First-principles data

Q: What does MS-PBEl give for HfMoCo4 (F-43m)?
A: The average volume per atom is 12.3 Å^3/atom.

Q: What does DFT-r2SCAN give for Rb2TeS2 (Cmc21) (+3% biaxial strain in the (001) plane)?
A: The average volume per atom is 34.5 Å^3/atom.

Task: estimate the MS0 result for BaRaZrSnO6 (F-43m).
Answer: average volume per atom 14.7 Å^3/atom

Task: estimate the r2SCAN+D3(BJ)-ATM result for Ti3RuPd4 (P4/mmm).
Answer: average volume per atom 14.9 Å^3/atom

Q: What does SevenNet-l3i5 (machine-learned potential) give for ScLa2 (C2/c)?
A: The average volume per atom is 32.8 Å^3/atom.

Q: What does r2SCAN+rVV10 give for HgSnS2 (P63mc)?
A: The average volume per atom is 26.0 Å^3/atom.

Q: What does Hartree-Fock+SOC give for Rb2CuAuC4 (Pmmm)?
A: The average volume per atom is 30.1 Å^3/atom.

Task: estimate the DFT-HSE06 result for VAg3Cu2 (P4/mmm) (remark: not the ground state; doubtful).
Answer: average volume per atom 15.0 Å^3/atom

Task: estimate the DFT-HSE06 result for La2TeS (R-3m).
Answer: average volume per atom 29.3 Å^3/atom

Q: What does r2SCAN-L give for Cs2PtF4Cl2 (I4/mmm)?
A: The average volume per atom is 22.4 Å^3/atom.

Q: What does DFT-r2SCAN give for ordered AlP0.25As0.5Sb0.25 (R3m) (at 6 GPa)?
A: The average volume per atom is 22.2 Å^3/atom.

Q: What does r2SCAN+rVV10 give for TiMo7 (P4/mmm) (-3% biaxial strain in the (001) plane)?
A: The average volume per atom is 14.9 Å^3/atom.

Task: estimate the DFT-r2SCAN result for SrSb2SnO6 (R3) (at 4 GPa).
Answer: average volume per atom 14.9 Å^3/atom

Measurements on NaAlSe2 (C2/c) find a volume of 24.88 Å³/atom (diffraction).
Task: estimate the DFT-PBEsol result for NaAlSe2 (I-42d).
Answer: average volume per atom 25.8 Å^3/atom

Task: estimate the DFT-PBEsol result for AgZn2AlO4 (I-42m).
Answer: average volume per atom 12.1 Å^3/atom

Task: estimate the DFT-r2SCAN result for ordered Zn0.5Cd0.5S0.25Se0.5Te0.25 (Amm2).
Answer: average volume per atom 26.3 Å^3/atom

Q: What does DFT-PBEsol give for pyrite-type GeN2 (Pa-3) (at 20 GPa)?
A: The average volume per atom is 8.0 Å^3/atom.

Q: What does rVV10 give for In5AlP5As (P3m1)?
A: The average volume per atom is 26.2 Å^3/atom.

Task: estimate the DFT-r2SCAN result for Ga5AlN6 (Cmmm) (-2% biaxial strain in the (001) plane).
Answer: average volume per atom 9.0 Å^3/atom

Task: estimate the DFT-PBEsol result for ordered Hf0.25Zr0.25Ti0.5TaGe (Amm2) (at 4 GPa).
Answer: average volume per atom 17.0 Å^3/atom

Q: What does HSE03+SOC give for LuNi2Si2 (I4/mmm)?
A: The average volume per atom is 14.4 Å^3/atom.

Task: estimate the DFT-r2SCAN result for TiVGe (Ima2).
Answer: average volume per atom 15.0 Å^3/atom

Q: What does DFT-PBEsol give for ordered Ba0.5Ca0.5S (R-3m) (-0.8% biaxial strain in the (0001) plane)?
A: The average volume per atom is 26.6 Å^3/atom.

As measured, unstrained BiVO4 (Pbcn) has a volume of 13.44 Å³/atom (diffraction).
Q: What does r2SCAN+rVV10 give for tetragonal scheelite BiVO4 (+3% biaxial strain in the (110) plane)?
A: The average volume per atom is 13.0 Å^3/atom.

Q: What does DFT-PBEsol give for Cu2CdPbTe4 (I-42m)?
A: The average volume per atom is 30.3 Å^3/atom.

Experimentally, NaNCO (R3m) has a volume of 13.93 Å³/atom (diffraction).
Q: What does DFT-r2SCAN give for NaNCO (R3m)?
A: The average volume per atom is 13.8 Å^3/atom.

Task: estimate the DFT-r2SCAN result for YAu2Mg2 (I4/mmm).
Answer: average volume per atom 21.3 Å^3/atom

In experiments on NbSi2 (P6222), the volume is 14.60 Å³/atom (diffraction).
Task: estimate the DFT-HSE06 result for C40 NbSi2 (P6222).
Answer: average volume per atom 14.4 Å^3/atom

Q: What does DFT-PBEsol give for MgHg2Se3 (Cmc21)?
A: The average volume per atom is 27.9 Å^3/atom.

Q: What does r2SCAN+SOC give for Li2AgF3 (Immm)?
A: The average volume per atom is 10.8 Å^3/atom.

Q: What does MS-PBEl give for Mg2CdZn2O5 (I-4m2)?
A: The average volume per atom is 13.0 Å^3/atom.

Q: What does AM05 give for BaCdPt2Al (I-4m2)?
A: The average volume per atom is 21.9 Å^3/atom.